DFT results

Formula & Symmetry & Case & Functional & Remark & Result & measured \\
\hline
Fe$_{5}$PtPd$_{4}$ & Cmmm & - & DFT (PBEsol) & - & density of electronic states g(E) within roughly 0.2 eV on either side of the Fermi level 0.638 states/eV per atom; spin polarisation near the Fermi level -52.35 %; maximum local spin moment 2.892 μB & - \\
NiRhCu6 & P4/mmm & - & DFT (PBEsol) & - & V/N 12 Å³/atom & - \\
C$_{4}$H$_{5}$BrClN$_{3}$ & P$\bar{1}$ & +3% biaxial strain in the (001) plane & r²SCAN+rVV10 & doubtful & hole eff. mass (directional harmonic avg.) 1.902 m_e & - \\
YOI & R$\bar{3}$m & +2.4% biaxial strain in the (0001) plane, other dimensions held & HSE06+D3(BJ) & - & computed band gap 3.5 eV & - \\
Mg$_{4}$NiPtS$_{8}$ & C2/m & -0.8% uniaxial strain along [100] & PBEsol+DMFT & - & maximum long-time d-shell magnetic moment in the paramagnetic phase 0.149 μB; largest instantaneous d-shell moment m$_{inst}$ 1.135 μB; mass enhancement factor 1.099 & - \\
Li$_{7}$Mg$_{5}$Ni$_{4}$Ag$_{2}$ & Cm & +1% biaxial strain in the (001) plane & DFT (PBEsol) & - & V/N 15 Å³/atom & - \\
ZrTe & P$\bar{6}$m2 & +1.5% uniaxial strain along [1-100] & AM05 & - & computed band gap 0.0 eV & - \\
Au & P6/mmm & - & SOGGA & - & density of electronic states g(E) within roughly 0.2 eV on either side of the Fermi level 0.261 states/eV per atom; average electron speed at the Fermi level 14.65 10⁵ m/s & - \\
AgAu7CuSn2 & Cm & -1.5% uniaxial strain along [100] & DFT (PBEsol) & - & V/N 18 Å³/atom & - \\
V4CrRu & P4/mmm & - & MACE-MPA-0 (machine-learned potential) & without LO-TO splitting & highest optical phonon frequency at Γ 317 cm⁻¹ & - \\
GaPd$_{6}$Te & P4/mmm & - & HSE06 hybrid DFT & - & density of electronic states g(E) within roughly 0.2 eV on either side of the Fermi level 0.325 states/eV per atom; Voigt–Reuss–Hill shear modulus 47.02 GPa; Young's modulus (Voigt–Reuss–Hill average) 128.4 GPa; single-crystal elastic constant C11 211.0 GPa; single-crystal elastic constant C12 130.5 GPa; single-crystal elastic constant C13 135.8 GPa & - \\
RbKNaAs & P6$_{3}$mc & - & r2SCAN meta-GGA & - & enthalpy of formation -0.5 eV per atom & - \\
ZrNb$_{2}$Pt & Ama2 & at 1.5 GPa & r2SCAN meta-GGA & - & cell length a 5.231 Å; length of lattice vector b 7.432 Å; length of lattice vector c 7.404 Å; ρ$_{calc}$ 10.89 g/cm^3; mean nearest-neighbour distance 2.684 Å; smallest first-neighbour distance of zirconium 2.602 Å & - \\
Y2Ag2MgGa2 & P1 & P1 order & HSE06 hybrid DFT & - & computed band gap 0.0 eV & - \\
SnGe & F-43m & - & DFT (PBEsol) & - & bulk modulus B$_{0}$ 52 GPa & - \\
Ti2NbMoS8 & Pmm2 & -2% uniaxial strain along [100] & optB88-vdW & - & density of electronic states g(E) within roughly 0.4 eV on either side of the Fermi level 0.476 states/eV per atom & - \\
NbWMn2 & P4/mmm, #123 & P4/mmm-type order, 67% pairs of dissimilar atoms & DFT-LDA & - & density of electronic states g(E) within roughly 0.4 eV on either side of the Fermi level 1.341 states/eV per atom & - \\
Ba$_{2}$AgSbO$_{6}$ & I4/m & - & r2SCAN meta-GGA & doubtful: two programs disagree under PBEsol & hole eff. mass (directional harmonic avg.) 1.993 m_e & - \\
MgPd6Ga & P4/mmm & - & rev-vdW-DF2 & - & density of electronic states g(E) within roughly 0.2 eV on either side of the Fermi level 1.017 states/eV per atom & - \\
HgO & Pm$\bar{3}$m & - & optPBE-vdW & - & density of electronic states g(E) within roughly 0.2 eV on either side of the Fermi level 0.577 states/eV per atom; average electron speed at the Fermi level 1.610 10⁵ m/s & - \\
Lu$_{2}$O$_{3}$ & Cmcm & - & DFT (PBEsol) & - & median optical excitation energy 8.583 eV & - \\
RuAgF$_{6}$ & R$\bar{3}$ & -2.4% uniaxial strain along [0001] & HSE06 hybrid DFT & - & computed band gap 2.4 eV & - \\
CrSi2 & Fddd & - & WC & - & enthalpy of formation -0.4 eV per atom & CrSi2 (hexagonal, P6222): formation enthalpy -100.5 kJ/mol (298 K) \\
Zr$_{4}$CrN$_{5}$ & R$\bar{3}$m & +3.6% uniaxial strain along [0001] & PBEsol+DMFT & - & computed band gap 0.0 eV & - \\
BaSrTi$_{2}$O$_{6}$ & P4mm & -0.8% biaxial strain in the (001) plane & DFT (PBEsol) & without LO-TO splitting & highest optical phonon frequency at Γ 755 cm⁻¹ & - \\
C$_{6}$Cl$_{2}$N$_{2}$S$_{4}$ & P2$_{1}$/c & at 8 GPa & r²SCAN+D3(BJ) & - & V/N 13 Å³/atom & C6Cl2N2S4 (P21/c) at ambient pressure: volume 16.90 Å³/atom (293 K, diffraction) \\
SnTe$_{2}$ & Pa$\bar{3}$ & started as Pbca & rVV10 & - & bulk modulus B$_{0}$ 31 GPa & - \\
FeB-type ZrSi & - & - & HSE06 hybrid DFT & - & density of electronic states g(E) within roughly 0.4 eV on either side of the Fermi level 0.221 states/eV per atom & - \\
MoAu8 & I4/mmm & on the lattice of MoIr8 & HISS & - & density of electronic states g(E) within roughly 0.2 eV on either side of the Fermi level 0.312 states/eV per atom; spin polarisation near the Fermi level -4.69 %; maximum local spin moment 2.712 μB & - \\
Be$_{4}$CdTe$_{5}$ & P3m1 & - & DD-PBE0 & - & computed band gap 1.7 eV & - \\
Cd$_{5}$OTe$_{4}$ & I$\bar{4}$m2 & at 1.5 GPa & AK13 & - & CBM effective mass 0.15 m_e & - \\
K$_{3}$AlF$_{6}$ & Fm$\bar{3}$m & -2% biaxial strain in the (001) plane & HSE06 hybrid DFT & - & V/N 16 Å³/atom & - \\